Compound & Symmetry & Theory & Volume per atom [Å³ per atom] & observed \\
\hline
BeCN$_2$ & Cmc2$_1$, orthorhombic & HSE06 & 7.5 & - \\
PbBiO$_2$Cl & I4mm, tetragonal & r2SCAN & 19.6 & PbBiO2Cl (Cmcm): volume = 19.49 Å³/atom (diffraction) \\